PBEsol gives MgPb3S4 (R-3m) a shear modulus (Hill average) of 31.85 GPa, a Young's modulus (Hill average) of 81.92 GPa, an elastic constant C11 of 97.94 GPa, an elastic constant C12 of 41.44 GPa and an elastic constant C13 of 49.26 GPa.
r²SCAN gives cubic BaSi₂ (barium disilicide) (P4₃32, no. 212) ((001) in-plane biaxial strain of -0.75%) an energy relative to the unstrained cell of 0.980 meV/atom and a mean in-plane stress, positive in tension of -0.776 GPa.
B3LYP gives Cs2InBiBr6 (Fm-3m) (-2% biaxial strain in the (001) plane) a computed band gap of 1.5 eV.
LDA gives tetragonal CO₂ (carbon dioxide) (P4₂/mnm, no. 136) (under 1 GPa) (remark: without LO-TO splitting) a highest zone-center phonon of 2390 cm-1. As measured, CO2 (alpha-CO2 (cubic), Pa-3) has a highest zone-centre phonon of 2344 cm⁻¹ (film, 65 K, infrared transmission spectroscopy).
PBEsol predicts that tetragonal MoPd₇ (I4/mmm, no. 139) has an elastic constant C33 of 288.3 GPa, an elastic constant C44 of 107.9 GPa, a Poisson's ratio (Hill average) of 0.327, a longitudinal speed of sound in a polycrystal of 5.256 km/s, a transverse speed of sound in a polycrystal of 2.663 km/s and an elastic Debye temperature of 363.9 K.
PET-OMat-S (machine-learned potential) gives monoclinic Ba₂Ir₃Pt (C2/c, no. 15) a transverse speed of sound in a polycrystal of 1.807 km/s and an elastic Debye temperature of 218.0 K.
vdW-DF predicts that HfCoGa2 (Cmcm) (+2% biaxial strain in the (100) plane) has a density of states within about 0.2 eV of the Fermi level of 0.425 states/eV per atom.
SG4 predicts that Yb4SiSe3 (P2/c) (remark: doubtful: it includes the strain energy of another functional's geometry) has a formation energy of -1.4 eV/atom.
PBEsol predicts that tetragonal MgMnNZn₂ (P4/mmm, no. 123) (remark: not the ground state) has a formation energy of 0.2 eV/atom.
PBEsol predicts that hexagonal Mg₂O₅Sc₂ (P6₃/mmc, no. 194) (uniaxial [1-100] strain of -4.5%) has an energy relative to the unstrained cell of 10.55 meV/atom and a uniaxial stress, positive in tension of -5.671 GPa.
PBEsol+SOC gives L10 CoPt (P4/mmm, no. 123) ((001) in-plane biaxial strain of +1.5%) a density of states within about 0.2 eV of the Fermi level of 1.228 states/eV per atom, a largest spin moment on one atom of 1.820 μB and a largest orbital moment on one atom, in size of 0.091 μB. Experiment gives CoPt (P4/mmm) an ordered moment of 1.7 μB (for Co, on a powder).
vdW-DF-cx predicts that tetragonal Ba₂Nb₅O₉ (P4/mmm, no. 123) ((001) in-plane biaxial strain of +3%) has a density of states within about 0.4 eV of the Fermi level of 0.225 states/eV per atom.
HSE06+D3(BJ) predicts that triclinic C₆H₁₄As₄O₄Te₂ (P-1, no. 2) has a computed band gap of 1.3 eV.
optB88-vdW predicts that tetragonal triuranium silicide ((100) in-plane biaxial strain of +2.4%) has a computed band gap of 0.0 eV. As measured, unstrained U3Si (I4/mcm) has a band gap of 0 eV (metallic, no gap).
PET-OMAD-S (machine-learned potential) predicts that low-temperature orthorhombic lanthanum cuprate ((001) in-plane biaxial strain of +1%) (remark: doubtful: it relaxed to a cell whose proportions differ from the given one's by over 8%) has a volume of 14 Å³/atom. Measurements on unstrained La2CuO4 (Cmce) find a volume of 13.58 Å³/atom (diffraction).
PBEsol gives tetragonal AuIn₄Y₅ (P4/mmm, no. 123) a volume of 25 Å³/atom.